As measured, bulk Ga (phase not stated) has a band gap of 0 eV (a metal, no gap). We ran DFT (r2SCAN) on body-centered tetragonal Ga (0 0 1) (11.2 Å slab) and found that its calculated E_g is 0.00 eV.

We ran evGW0@r2SCAN on ordered InP₀.₂As₀.₈ (0 1 0) (Imm2) (10.7 Å slab) and found that its calculated E_g is 1.71 eV.

We ran mTASK on intermetallic Ir₃RhIn₄ (I4/mmm) and found that its calculated E_g is 0.00 eV.

When intermetallic CoCu₇ (0 1 0) (P2₁/m) (5.0 Å slab) is calculated with HSEsol, the calculated E_g is 0.00 eV.

When a sheet of indium bromide (InBr₃) (C2/m) (2 layers thick) is calculated with HSE06+D3, the calculated E_g is 4.07 eV.

We ran HSE12 on intermetallic Ba₂CuZn (1 1 0) (Amm2) (9.8 Å slab) and found that its calculated E_g is 0.00 eV.

When calcium rhodium fluoride (Ca₂RhF₈) (C2/m) is calculated with BEEF-vdW, the calculated E_g is 0.00 eV.

We ran CAM-B3LYP on CsHg2TlTe4 (I222) and found that its calculated E_g is 4.03 eV.

When a sheet of Y₂CI₂ (P-3m1) (1-layer) is calculated with HSE12s+SOC, the calculated E_g is 0.91 eV.

When Ni3Ti-type TiPt₃ (0001) (15.7 Å slab) is calculated with DFT (PBEsol), the calculated E_g is 0.00 eV.

We ran HSE12s on intermetallic Nb₈Ir (1 1 0) (I4/mmm) (20.5 Å slab) and found that its calculated E_g is 0.00 eV.

When the (11-20) surface of PdWP2 (P63/mmc) (8.5 Å film) is calculated with hybrid DFT (HSE06), the calculated E_g is 0.00 eV.

When the (11-20) surface of TaCu2 (P6/mmm) (6.3 Å film) is calculated with hybrid DFT (HSE06), the calculated E_g is 0.00 eV.

We ran hybrid DFT (HSE06) on ordered W₀.₅Mo₀.₅Ge₂ (Cmmm) and found that its calculated E_g is 0.00 eV.

When ordered In₀.₇₅Ga₀.₂₅N (R-3m) is calculated with vdW-DF2, the calculated E_g is 0.19 eV.

We ran hybrid DFT (HSE06) on intermetallic V₇Co₆ (10-11) (R-3m) (4.0 Å slab) and found that its calculated E_g is 0.00 eV.

We ran hybrid DFT (HSE06) on Ti₄Fe₂Ir₄Pd₂ZnGa₃ (Fmm2) and found that its calculated E_g is 0.00 eV.

We ran DFT (r2SCAN) on a (100) film of indium phosphide (InP) (about 14 Å thick, with arsenic in place of the outermost phosphorus) and found that its calculated E_g is 1.25 eV.

We ran hybrid DFT (HSE06) on intermetallic Ni₄Al (0 0 1) (I4/m) (3.5 Å slab) and found that its calculated E_g is 0.00 eV.

When gamma-PdCl₂ is calculated with hybrid DFT (HSE06), the calculated E_g is 2.02 eV.

We ran DFT (PBEsol) on Ti₅Si₂N₃ (Immm) and found that its calculated E_g is 0.00 eV.

When the (010) surface of InGa3AlP5 (Cm) (7.8 Å film) is calculated with MS-B86bl, the calculated E_g is 1.56 eV.

When HfTiNb2Co2Si4 (Cm) is calculated with r2SCAN+rVV10, the calculated E_g is 0.00 eV.

In experiments on CuInTe2 (I-42d), the band gap is 1.06 eV. We ran DFT (r2SCAN) on copper indium telluride (CuInTe₂) (Fdd2) and found that its calculated E_g is 0.48 eV.